r²SCAN+rVV10 gives thallic chloride in R3̄c a ΔEf of -0.90 eV/atom. When TlCl3 (C2/m) is measured, the formation enthalpy is -315.1 kJ/mol (298.15 K).
r2SCAN predicts that Au2 Ca3 Si2 in Imm2 has a ΔEf of -0.68 eV/atom.
r²SCAN+rVV10 predicts that ordered Sr₀.₁₂₅Ca₀.₈₇₅O in Fm3̄m has a ΔEf of -3.23 eV/atom.
r²SCAN+rVV10 predicts that Li3 O5 Tc1 in P2₁/m has a ΔEf of -1.84 eV/atom.
r2SCAN gives Cu1 Ga1 in P3̄m1 a ΔEf of -0.02 eV/atom.
r2SCAN gives Mg1 N2 Ta1 in R3̄m a ΔEf of -1.27 eV/atom.
r²SCAN+rVV10 predicts that Ba1 Lu2 Se4 in Pnma has a ΔEf of -2.25 eV/atom.
r²SCAN+rVV10 gives Ag1 Cl6 Cs2 Rh1 in Fm3̄m a ΔEf of -1.52 eV/atom.
r²SCAN+rVV10 predicts that ordered Hg₀.₅Zn₀.₅O in R3̄m has a ΔEf of -1.01 eV/atom.
r2SCAN gives Au3 Ba1 Pb1 Sc4 in P4/nmm a ΔEf of -0.79 eV/atom.
r2SCAN gives B2 YZn a ΔEf of -0.39 eV/atom. In the lab, it shows a formation enthalpy of -89.7 kJ/mol, or -0.465 eV per atom (give or take 0.023, extrapolated from higher temperatures, at 298 K, from the vapour pressure of zinc).
r2SCAN predicts that CaPd6Bi in P4/mmm has a ΔEf of -0.39 eV/atom.